| crystal | symmetry | functional | shear modulus [GPa] | Young's modulus (Y) [GPa] | lab value |
|---|---|---|---|---|---|
| GdS2 | #14 | r²SCAN | 46 | 117 | - |
| VCoB4 | P2/m | r²SCAN | 207 | 501 | - |
| Fe2Cr2O9 | #2 | r2SCAN+U+rVV10 | 36 | 94 | - |
| TaVPt6 | #123 | r²SCAN | 116 | 304 | - |
| Ti4Mo2Fe7 | #166 | r²SCAN | 87 | 221 | - |
| ordered Zr0.5Ti0.5O2 | #12 | r²SCAN | 50 | 136 | Zr0.5Ti0.5O2 (alloy, Pbcn): Young's modulus = 161 GPa (impulse excitation on ceramics of several porosities) |
| ordered Li2BaFeAlAs2.5P0.5 | #25 | r²SCAN | 36 | 89 | - |
| Ti2V11Al3 | #221 | r²SCAN | 82 | 205 | - |
| Y2O2Se | #139 | r2SCAN+rVV10 | 33 | 89 | - |
| MgSO3·5H2O | #1 | r2SCAN+rVV10 | 11 | 29 | - |
| Ti2CrMn | #225 | r²SCAN | 60 | 156 | - |
| CuTaO3 | #167 | r2SCAN+U+rVV10 | 84.3 | 225 | - |
| MnInO(AsO4) | C2/c | r²SCAN | 51 | 136 | - |
| Sc2Mn3Fe | #63 | r²SCAN | 60 | 142 | - |
| AgCuZr2N2S2 | #6 | r²SCAN | 31 | 85 | - |
| Na3FeF6 | #14 | r²SCAN | 27 | 69 | - |
| Li3MnGe4As2 | #59 | r²SCAN | 33 | 82 | - |
| LuCr2Zn4 | #139 | r²SCAN | 69 | 167 | - |
| WGe2 | #139 | r²SCAN | 156 | 368 | - |
| Sr2RhO5 | #14 | r²SCAN | 48 | 123 | - |
| Li2CoO2 | #164 | r2SCAN+U | 64 | 164 | - |
| A-type Y2O3 | P-3m1 | r²SCAN | 52 | 140 | Y2O3 (Ia-3): shear modulus = 65 GPa; Y2O3 (bixbyite, Ia-3): Young's modulus = 175 GPa |
| YMnNi2Ge2 | #164 | r²SCAN | 65 | 166 | - |
| Sr2GaCrPO3 | P4/nmm | r²SCAN | 54 | 137 | - |